We ran HSE on the (110) surface of Rh3V2 (Immm) (film 6.5 angstroms in thickness) and found that its theoretical energy gap is 0.00 eV. We ran HSE12s on the (11-20) surface of Au2InSb (R-3m) (film 10.4 angstroms in thickness) and found that its theoretical energy gap is 0.00 eV. When the (001) surface of Al12V (Im-3) (film 7.5 angstroms in thickness) is calculated with HSE, the theoretical energy gap is 0.00 eV. When the (010) surface of Co2La3Ni4 (C2/m) (film 4.0 angstroms in thickness) is calculated with r2SCAN+rVV10, the theoretical energy gap is 0.00 eV. We ran MS-B86bl on a sheet of NbSeTe (R3m) (2 layers) and found that its theoretical energy gap is 0.00 eV. We ran r2SCAN+rVV10 on the (110) surface of lead hafnate (C2/m) (film 3.7 angstroms in thickness) and found that its theoretical energy gap is 3.88 eV. Experimentally, bulk PbHfO3 (perovskite, Pbam) has a band gap of 3.4 eV (optical measurement). When GeMn6V5 (Cmmm) is calculated with r²SCAN (remark: doubtful), the theoretical energy gap is 0.00 eV. We ran HSE on the (010) surface of Ca2Fe2Ge2N (C2/m) (film 5.9 angstroms in thickness) and found that its theoretical energy gap is 0.00 eV. When the (100) surface of Ag2AsNaO4 (I-42m) (film 9.9 angstroms in thickness) is calculated with r²SCAN, the theoretical energy gap is 0.91 eV. We ran HSE on the (010) surface of C2N2Ti3V (C2/m) (film 4.5 angstroms in thickness) and found that its theoretical energy gap is 0.00 eV. When Cu2InSm (Fm-3m) is calculated with HSE (remark: not the ground state), the theoretical energy gap is 0.00 eV. We ran HSE on the (11-20) surface of CsLaTe2 (R3m) (film 11.7 angstroms in thickness) and found that its theoretical energy gap is 2.15 eV. We ran MS1 on the (110) surface of YNb2Ru3 (P4/mmm) (8.9 Å film) and found that its theoretical energy gap is 0.00 eV. We ran HSE on ordered Cs0.5Na0.5Mg0.75Cd0.25Sb (Cm) and found that its theoretical energy gap is 1.15 eV. We ran HSE on the (010) surface of MnSbS2Cl (Pnma) (3.8 Å film) (remark: not the ground state) and found that its theoretical energy gap is 3.06 eV. When ordered CuAl0.5In0.5O2 (P2/m) is calculated with HSE, the theoretical energy gap is 2.53 eV. We ran HSE on the (11-20) surface of AlB3N4 (R3m) (film 6.7 angstroms in thickness) and found that its theoretical energy gap is 3.28 eV. We ran HSE on ordered Zr2.5Ti0.5Ir (P-4m2) and found that its theoretical energy gap is 0.00 eV. We ran r²SCAN on the (001) surface of rocksalt gallium phosphide (Fm-3m) (film 12.7 angstroms in thickness) and found that its theoretical energy gap is 0.00 eV. As measured, bulk GaP (phase not stated) has a band gap of 2.26 eV (indirect, approximate). When the (110) surface of AlCuIrZr (F-43m) (film 6.6 angstroms in thickness) is calculated with HSE, the theoretical energy gap is 0.00 eV. When ZrSeH2 (R3m) is calculated with HSE, the theoretical energy gap is 0.89 eV. We ran r2SCAN+D3(BJ)-ATM on the (010) surface of Al2GaPSb2 (Cm) (film 10.5 angstroms in thickness) and found that its theoretical energy gap is 0.96 eV. When Ir4Ag2Rh (Cmcm) is calculated with BEEF-vdW, the theoretical energy gap is 0.00 eV. When Co2SnU2 (P4/mbm) is calculated with optPBE-vdW, the theoretical energy gap is 0.00 eV. We ran HSE on the (100) surface of Cs2MgCl4 (I4/mmm) (7.6 Å film) and found that its theoretical energy gap is 5.01 eV. When the (100) surface of LaRhScSi2 (I-4m2) (film 4.2 angstroms in thickness) is calculated with PBEsol+DMFT, the theoretical energy gap is 0.00 eV. When the (11-20) surface of PdNiIn2Bi (P3m1) (8.9 Å film) is calculated with HSE, the theoretical energy gap is 0.00 eV. When the (11-20) surface of ordered Sc2CS0.5Se0.5 (P-6m2) (film 8.6 angstroms in thickness) is calculated with HSE, the theoretical energy gap is 0.97 eV. When a sheet of InAlS3 (C2/m) (1 layer) is calculated with rVV10, the theoretical energy gap is 1.45 eV. When ordered Mg0.25Cd0.75S0.5Te0.5 (Cm) is calculated with B3PW91, the theoretical energy gap is 2.02 eV. We ran HSE on the (11-20) surface of B2PSb (R3m) (film 3.5 angstroms in thickness) and found that its theoretical energy gap is 1.91 eV. When the (010) surface of Ca6AgGa5 (Cmmm) (23.0 Å film) is calculated with HSE, the theoretical energy gap is 0.00 eV.